Computed values

Cd16Zn7SnSe16S8 (P1), no spin by HSEsol → mean atomic volume 25.1 A^3/atom
Sn3S4 (P21/c) by r2SCAN+rVV10 → mean atomic volume 24.2 A^3/atom
K2ZrO3 (Pnma) by r2SCAN meta-GGA → mean atomic volume 17.8 A^3/atom [lab value: volume = 18.20 Å³/atom (diffraction)]
Pt₁₁AsS₂₄ (R3̄) by rev-vdW-DF2 → mean atomic volume 18.4 A^3/atom
Cs₃OI (Pm3̄m) by r2SCAN+rVV10 → mean atomic volume 39.0 A^3/atom
Mg₄BaGe₃ (P4/mmm) by r2SCAN meta-GGA → mean atomic volume 23.4 A^3/atom
MoTi₄N₄ (I4/m) by r2SCAN meta-GGA → mean atomic volume 10.4 A^3/atom
Co₂Ti₃ (P4/mmm) by r2SCAN meta-GGA → mean atomic volume 14.1 A^3/atom